We ran PBE0 on ordered Mg0.25Cd0.5Zn0.25O (P3m1) and found that its calculated band-gap energy is 2.23 eV. We ran PBEsol on LaSbRu2O6 (R3) and found that its density of states N(E) averaged over approximately EF ± 0.2 eV is 0.684 states/eV per atom. When Cd4Hg2SeS5 (P3m1) (+1.5% biaxial strain in the (11-20) plane) is calculated with Stillinger-Weber (force field), the strain energy is 4.289 meV atom⁻¹ and the half-trace of the in-plane stress tensor (compression negative) is 1.782 GPa. When Al3PAs2 (I-4m2) (+2.4% axial strain in the [001] direction) is calculated with PET-OMat-S (machine-learned potential), the strain energy is 3.160 meV atom⁻¹ and the uniaxial stress σ (positive in tension) is 1.921 GPa. When ordered NaBeAs0.5Sb0.5 (P-6m2) is calculated with PET-MAD-S 1.6 (machine-learned potential), the lowest optical-branch frequency at the BZ center (negative for an imaginary mode) is 55.67 cm-1. We ran LDA on LiCaAlF6 (P-31c) (+0.75% biaxial strain in the (0001) plane) and found that its calculated band-gap energy is 7.49 eV. As measured, unstrained LiCaAlF6 (Li2ZrF6 type, P-31c) has a band gap of 12.65 eV. When Pt3IrAl4 (R3) is calculated with r2SCAN+rVV10, the density of states N(E) averaged over approximately EF ± 0.2 eV is 0.430 states/eV per atom. We ran PBEsol on Co3NiSi8 (Pm-3m) (+0.8% axial strain in the [001] direction) and found that its density of states N(E) averaged over approximately EF ± 0.4 eV is 0.304 states/eV per atom. We ran PBE on K2NiF4-type distrontium ruthenate (-0.8% biaxial strain parallel to (001)) and found that its V/N is 13.7 Å3/atom. Measurements on unstrained Sr2RuO4 (I4/mmm) find a volume of 13.60 Å³/atom (diffraction). We ran r²SCAN on V3Se4 (C2/m) and found that its net magnetic moment μ is 0.29 Bohr magnetons per atom. When Cu3NbSe2S2 (Cmm2) is calculated with PBE, the calculated band-gap energy is 1.46 eV. When indium(III) antimonide-I is calculated with PET-MAD-S 1.6+D3(BJ) (machine-learned potential), the compression modulus is 45 GPa. Experimentally, it has a bulk modulus of 47 GPa (zincblende). When Nb5MoN6 (P-6m2) (+1.6% biaxial strain in the (0001) plane, other dimensions held) is calculated with MACE-MPA-0 (machine-learned potential), the strain energy is 15.27 meV atom⁻¹ and the half-trace of the in-plane stress tensor (compression negative) is 13.64 GPa. When ReAsF (P-6m2) (under an applied pressure of 0.5 GPa) is calculated with optB86b-vdW, the V/N is 14.7 Å3/atom. We ran r²SCAN on InGa2As3 (P3m1) and found that its lowest optical-branch frequency at the BZ center (negative for an imaginary mode) is 46.93 cm-1. We ran PET-OMat-S (machine-learned potential) on Mg2CdSn2S5 (I4/mmm) and found that its elastic stiffness c44 is 13.86 GPa. When Sc5In3N8 (Pmm2) (+2.4% uniaxial strain along [010]) is calculated with PW91, the calculated lowest direct band-gap energy E_dir is 1.013 eV. When PtOSe (P3m1) is calculated with LDA, the calculated band-gap energy is 0.00 eV. We ran r²SCAN on rubidium germanium iodide (Pm-3m) (under an applied pressure of 1 GPa) and found that its V/N is 39.9 Å3/atom. As measured, RbGeI3 (Pm-3m) at ambient pressure has a volume of 43.07 Å³/atom (diffraction). We ran MACE-MPA-0 (machine-learned potential) on HfSn3Se8 (Cmmm) and found that its shear modulus (VRH average) is 8.91 GPa, its modulus of elasticity (Hill average) is 24.90 GPa, its ν_VRH is 0.397, its longitudinal sound speed in the polycrystalline material is 2.946 km/s, its isotropic aggregate VS is 1.216 km/s and its elastic Debye temperature θD is 136.9 K. When BaSrHfSnO6 (P42/mmc) is calculated with PBEsol, the E_f is -2.91 eV/atom. We ran PBEsol on fcc calcium (Fm-3m) and found that its V/N is 40.6 Å3/atom. In experiments on Ca (Fm-3m), the volume is 43.63 Å³/atom (299 K, diffraction). When L12 PdCu3 (Pm-3m) (-4.5% biaxial strain in the (001) plane, other dimensions held) is calculated with PBEsol, the density of states N(E) averaged over approximately EF ± 0.2 eV is 0.341 states/eV per atom, the ⟨vF⟩ is 7.394 10⁵ m/s, the strain energy is 69.11 meV atom⁻¹ and the half-trace of the in-plane stress tensor (compression negative) is -22.35 GPa. We ran r²SCAN on Ba2TiSnO6 (Pmm2) (+1.6% axial strain in the [001] direction) and found that its V/N is 13.7 Å3/atom. We ran PBE on PtNi7Ge7Si (Cm) (-1.6% biaxial strain parallel to (001)) and found that its density of states N(E) averaged over approximately EF ± 0.4 eV is 0.294 states/eV per atom. We ran PET-OMat-S (machine-learned potential) on cadmium(II) oxide (F-43m) and found that its V/N is 17.1 Å3/atom. When CdO (Fm-3m) is measured, the volume is 12.95 Å³/atom (diffraction). We ran PBEsol on B2 AlNi and found that its V/N is 11.7 Å3/atom. Experimentally, AlNi (Pm-3m) has a volume of 11.96 Å³/atom (diffraction). We ran PBEsol on a 2D form of GeTiO3 and found that its ionization potential is 5.72 eV. When Fe2RuNi (P2/m) is calculated with PBEsol, the E_f is 0.13 eV/atom. When ordered W0.5Mo0.5SSe (Pm) (+1.5% biaxial strain parallel to (001)) is calculated with HSE06@PBE, the calculated lowest direct band-gap energy E_dir is 1.888 eV. As measured, W0.5Mo0.5SSe (alloy, P63/mmc) has an optical gap of 1.74 eV (nanostructure, UV-Vis absorbance). When t-hafnium dioxide ((110) in-plane biaxial strain of -3%, no out-of-plane cell relaxation) is calculated with GW (G0W0@PBE), the calculated lowest direct band-gap energy E_dir is 6.213 eV. When unstrained HfO2 (phase not stated) is measured, the smallest direct gap is 5.9 eV. We ran PBE on a 2D form of gallium(II) selenide (+3% in-plane uniaxial strain perpendicular to the shortest lattice vector) and found that its average nearest-neighbour interatomic distance is 2.486 Å, its out-of-plane distance between the outermost atoms is 4.773 Å, its shortest Se–neighbor distance in the first coordination shell is 2.500 Å, its first-shell Se bond distance (max.) is 2.526 Å and its in-plane transverse strain is -0.597 %.